Task: estimate the BLYP result for CsCl-type PuSe.
Answer: formation energy from the elements -1.44 eV per atom

Task: estimate the PBEsol result for Al2Te3 (Imm2).
Answer: G_VRH 16.59 GPa, VRH-averaged elastic modulus E 41.13 GPa, VRH Poisson's ratio 0.240, longitudinal wave velocity of the polycrystalline aggregate 3.233 km s⁻¹ and polycrystalline transverse sound velocity 1.892 km s⁻¹

Task: estimate the r²SCAN+D3(BJ) result for Ag3Pd5 (Cm).
Answer: density of states within about 0.2 eV of the Fermi energy 0.849 states/eV per atom

Q: What does r²SCAN give for InGaZnO4 (R3m) (biaxially strained by +0.5% in the (10-10) plane)?
A: The me* is 0.22 mₑ.
When unstrained InGaZnO4 (R-3m) is measured, the electron mass is 0.2 m_e (Seebeck coefficient against carrier density).

Q: What does PBEsol give for LaSnSbO6 (P-31m)?
A: The directionally averaged hole effective mass (harmonic mean) is 2.356 mₑ and the ΔE relative to the P312 configuration is 35.92 meV per atom.

Q: What does r²SCAN give for Ni2SiO4 (Fd-3m) (+3% biaxial strain in the (001) plane) (remark: doubtful)?
A: The energy difference ΔE with respect to the unstrained lattice is 18.84 meV per atom.

Q: What does PBEsol give for MgBi2O4 (C2/m)?
A: The volume per atom is 14.1 Å^3/atom.

Q: What does PET-OMAD-S (machine-learned potential) give for delafossite YCuO2 (R-3m) (biaxially strained by -2.4% in the (10-10) plane)?
A: The volume per atom is 14.6 Å^3/atom.

Task: estimate the r²SCAN result for TiPtSi (Pnma).
Answer: formation energy from the elements -1.08 eV per atom

Q: What does r²SCAN give for AgCuIn2Se4 (I-42m)?
A: The formation energy from the elements is -0.54 eV per atom.

Q: What does PBEsol give for CoNi2In (I-4m2)?
A: The total magnetic moment per atom is 0.45 μB/atom.

Task: estimate the MACE-MPA-0 (machine-learned potential) result for ordered Hf0.5Ti0.5MoO4 (P2/m).
Answer: wavenumber of the lowest-lying optical phonon at the Brillouin zone centre (negative if imaginary) -204.4 cm⁻¹

Q: What does HSE06 give for ordered In0.5Ga0.5BAs2 (Cm) (5 GPa)?
A: The energy at which optical absorption first reaches 10 per micrometre is 2.811 eV, the R at 589 nm is 31.74 %, the index of refraction at 589 nm is 3.574, the Im(ñ) at 589 nm is 0.150, the index of refraction at 193 nm is 2.210 and the Im(ñ) at 193 nm is 3.086.

Q: What does rMS-RPBEl give for AuPd2CuSn2 (P3m1)?
A: The formation energy from the elements is -0.30 eV per atom.

Q: What does MACE-MPA-0+D3(BJ) (machine-learned potential) give for CH4N2Se (P4/nmm) (2 GPa) (remark: doubtful: it relaxed to a cell whose proportions differ from the given one's by over 8%)?
A: The volume per atom is 11.0 Å^3/atom.

Q: What does MGGAC give for ScCr2AlO6 (R3) (uniaxial strain ∥ [0001]: +1.6%)?
A: The total magnetic moment per atom is 0.60 μB/atom.

Q: What does HSE06 give for Na2GaH5 (P4/mmm) (using the Na2AlH5 cell parameters)?
A: The calculated Eg is 1.39 eV.

Task: estimate the MACE-MPA-0 (machine-learned potential) result for BaAs (P63/mmc) (remark: without LO-TO splitting).
Answer: maximum zone-center phonon frequency (no LO-TO splitting) 112 cm⁻¹

Task: estimate the RPA@r²SCAN result for P2-NaCoO2 (P63/mmc) (remark: doubtful: it includes the strain energy of another functional's geometry).
Answer: formation energy from the elements -1.52 eV per atom

Q: What does r²SCAN give for cubic Ca2Ge?
A: The calculated Eg is 0.82 eV.

Q: What does PBEsol give for Nb3WMo4 (P4/mmm)?
A: The compression modulus is 248 GPa.

Q: What does HSE06 give for Co6Sn5Al (Cmmm) (ferromagnetic order) (remark: doubtful: it relaxed to a cell whose proportions differ from the given one's by over 8%)?
A: The formation energy from the elements is 0.09 eV per atom.

Task: estimate the r²SCAN+rVV10 result for TiNi4Pt (F-43m) (10 GPa).
Answer: R at 589 nm 65.21 %, index of refraction at 589 nm 3.323, Im(ñ) at 589 nm 4.418, index of refraction at 193 nm 1.016 and Im(ñ) at 193 nm 2.074

Q: What does PBEsol give for Rh4NiPt5 (P3m1)?
A: The volume per atom is 14.1 Å^3/atom.

Task: estimate the HSE06 result for H4SnNCl3 (R3).
Answer: calculated minimum direct band gap 2.940 eV

Task: estimate the LDA result for Li2CaNb2O7 (I4/mmm).
Answer: calculated minimum direct band gap 1.956 eV

Task: estimate the HSE06 result for Na2Sc2As2O (I4/mmm) (remark: doubtful: it includes the strain energy of another functional's geometry).
Answer: formation energy from the elements -1.66 eV per atom

Q: What does PET-MAD-S 1.6 (machine-learned potential) give for MgSn2Bi2 (R-3m)?
A: The G_VRH is 20.31 GPa, the VRH-averaged elastic modulus E is 52.02 GPa, the stiffness matrix element C11 is 70.67 GPa, the stiffness matrix element C12 is 24.14 GPa, the stiffness matrix element C13 is 28.93 GPa and the stiffness matrix element C33 is 52.88 GPa.

Q: What does HSE06 give for LaLuSe3 (Pnma)?
A: The calculated Eg is 2.77 eV.

Task: estimate the MEAM (force field) result for L12 Pt3Al (biaxially strained by -1% in the (111) plane).
Answer: energy difference ΔE with respect to the unstrained lattice 3.578 meV per atom and ⟨σ∥⟩ (tension positive) -4.050 GPa

Task: estimate the PBEsol result for Co2Fe4Ni3 (C2/m) (on the lattice of Co2Pt4Ni3).
Answer: mean distance to the closest neighbouring atom 2.560 Å and mean distance between the iron site and the 12 closest atoms 2.635 Å

Task: estimate the PET-MAD-S 1.6 (machine-learned potential) result for CdTiSO6 (P-31c).
Answer: volume per atom 10.7 Å^3/atom